Within HSE, a Pd-for-Rh substitution (PdRh) in L12 TaRh$_3$ (site fraction 1/24) is found to have a density of states within about 0.4 eV of the Fermi level of 0.408 states/eV per atom.
Zr substituting for Sc in ScPdIn5 in P4/mmm (1 in 4) was studied in r2SCAN+SOC, where its density of states within about 0.4 eV of the Fermi level equals 0.382 states/eV per atom.
A neutral Al interstitial in Zr3AlS in Cmcm (30-atom cell) was studied in TASK, where its density of states within about 0.4 eV of the Fermi level equals 0.500 states/eV per atom.
A neutral Rh-on-Pd antisite (next to 10 Pd and 2 Rh) in RhPd8 in I4/mmm (27-atom cell) was studied in HSE, where its density of states within about 0.4 eV of the Fermi level equals 1.281 states/eV per atom.
Al substituting for Si in TiTa2Si2 in P4/mbm (1 in 12) was studied in GGA-PBEsol, where its density of states within about 0.4 eV of the Fermi level equals 0.326 states/eV per atom.
L21 TiCo$_2$Al was studied in rev-vdW-DF2, where its density of states within about 0.4 eV of the Fermi level equals 0.597 states/eV per atom, its spin polarisation near the Fermi level equals 38.24 % and its largest spin moment on one atom equals 0.570 μB. In experiments on it, the ordered moment is 0.35 μB (for Co).
Ta$_4$Mo$_4$Si$_4$BC$_{11}$ in No. 156 was studied in MS1, where its density of states within about 0.4 eV of the Fermi level equals 0.414 states/eV per atom.
Within GGA-PBEsol, Pt substituting for Rh (site 4 of 4) in ScNb2Rh9 in P4/mmm (2.78% Pt) is found to have a density of states within about 0.4 eV of the Fermi level of 0.786 states/eV per atom.